First-principles data

Crystal, Symmetry, Case, Theory, Remark, Result, measured
AgTeO3, "P2_1/m, #11", "Cd(Ag) center (6-fold site), 1/8 substitution", r²SCAN+SOC, doubtful: it includes the strain energy of another functional's geometry, energy of substitution -0.82 eV, -
GaInN2, "Cc, #9", "Al(In) center (site 1 of 2), 1/12 substitution", r2SCAN, -, calculated largest gap near E_F 1.023 eV; calculated ε(lowest unoccupied) − ε(highest occupied) 1.023 eV, "In0.5Ga0.5N (alloy, wurtzite, P63mc): band gap = 1.75 eV (film, 295 K, optical absorption)"
hP12-WB2, P63/mmc, "Au substituting for W, 1 in 16", r2SCAN, -, density of states within about 0.4 eV of the Fermi energy 0.255 states/eV per atom, -
SnZn2AuSr, "I4mm, #107", "V(Au)[0] center, 25-atom host supercell", vdW-DF-cx, -, density of states within about 0.4 eV of the Fermi energy 0.388 states/eV per atom, -
(100) Ga3Rh surface, "P4_2/mnm, #136", 12.9-Å-thick slab, HSE06, -, work function 4.60 eV, -
(110) Heusler GaRu2Mn surface, "Fm-3m, #225", 8.4-Å-thick slab, r2SCAN, not the ground state; doubtful, net spin moment 0.66 μB/atom, -
CdI2-type SiS2, P-3m1, "Te substituting for S, 1 in 48", rVV10, -, unit-cell parameter a 3.338 Å; cell length c 5.893 Å; average of the 3 shortest interatomic distances from the doping site 2.642 Å; ΔV_atom/V_atom 1.594 %, -
Nb2MnS6, -, freestanding sheet, r2SCAN, -, density of states within about 0.4 eV of the Fermi energy 0.231 states/eV per atom; spin polarization near E_F -38.16 %; largest atomic spin magnetic moment 3.173 μ_B, -
(10-10) La2Mg6Ge3 surface, "P-62m, #189", 7.1-Å-thick slab, r²SCAN+SOC, doubtful, density of states within about 0.2 eV of the Fermi energy 0.362 states/eV per atom, -
InPtMg, -, "thin film exposing the (100) face, thickness of about 14 Å, with substitution of the outermost In by Al", BEEF-vdW, -, work function 4.02 eV, -
(110) Au3Pt surface, "Pmmm, #47", 11.6-Å-thick slab, HSE06, -, calculated E_gap 0.00 eV, -
Ba2Ag4BiAs3, P-4m2, "neutral As vacancy (4-fold site), 30-atom cell, from the pure elements", PET-OMat-S (machine-learned potential), -, ΔE_f 0.37 eV, -